Simulation summary

* Zn4SnSiO8 in I-4, -0.5% biaxial strain in the (110) plane: PET-OMat-S (machine-learned potential) average volume per atom 12.8 A^3/atom
* Nb2CN in #166, -0.5% biaxial strain parallel to (10-10): PBEsol average volume per atom 10.7 A^3/atom
* In2O in #224: vdW-DF-C09 average volume per atom 22.2 A^3/atom
* BiTeF in #186: LDA average volume per atom 26.0 A^3/atom
* Nb3Sb in Pm-3n: PBE average volume per atom 18.7 A^3/atom [measured: volume 18.19 Å³/atom (diffraction)]
* InGa2N3 in #119, [001] axis strained uniaxially by -2%: PET-OMat-S (machine-learned potential) average volume per atom 13.0 A^3/atom
* Ni2SO in #123: PBEsol (remark: doubtful) average volume per atom 10.8 A^3/atom
* Cd2In2O5 in #164, under 4 GPa pressure: rev-vdW-DF2 average volume per atom 12.9 A^3/atom
* rock salt ZrC in #225: AM05 average volume per atom 12.7 A^3/atom [measured: volume 12.98 Å³/atom (298 K, diffraction)]
* PdSi in #129: PBEsol average volume per atom 14.0 A^3/atom [measured: PdSi (Pnma): volume 14.65 Å³/atom (diffraction)]
* Mo3ReS8 in #187: GFN1-xTB (tight binding) (remark: doubtful: it relaxed to a cell whose proportions differ from the given one's by over 8%) average volume per atom 17.7 A^3/atom
* Nb3V2N5 in #38, +2% biaxial strain parallel to (100): PBEsol average volume per atom 10.1 A^3/atom
* Cs2SnPbCl3Br3 in #6, under 4.5 GPa pressure: SevenNet-l3i5+D3(BJ) (machine-learned potential) average volume per atom 30.7 A^3/atom
* corundum-type Ti2O3, -0.5% biaxial strain parallel to (10-10): MACE-MPA-0 (machine-learned potential) average volume per atom 10.5 A^3/atom [measured: unstrained Ti2O3 (R-3c): volume 10.53 Å³/atom (diffraction)]
* MgZnSe2 in #156, [0001] axis strained uniaxially by +2.25%: SevenNet-l3i5 (machine-learned potential) average volume per atom 25.7 A^3/atom
* GeSiN2O in #9, -3% biaxial strain parallel to (001): PBE average volume per atom 12.5 A^3/atom
* InGaAsSb in R3m, -1% uniaxial strain along [0001]: PBEsol average volume per atom 28.5 A^3/atom
* MoRe2O9 in #123, +2% biaxial strain parallel to (100): PBEsol average volume per atom 13.9 A^3/atom
* Li3SI in R3: PBE+D3(BJ) average volume per atom 20.1 A^3/atom
* SnGeSb4Se8 in Cm, -1.5% biaxial strain in the (010) plane: PBEsol average volume per atom 26.1 A^3/atom
* Ba2ZrSnO6 in #123: PBE average volume per atom 14.8 A^3/atom
* AuGaNBr in #160: PBEsol average volume per atom 17.3 A^3/atom
* MgZnO2 in #115: SCAN average volume per atom 11.7 A^3/atom
* Hf3ZrO8 in #10: PBEsol average volume per atom 12.4 A^3/atom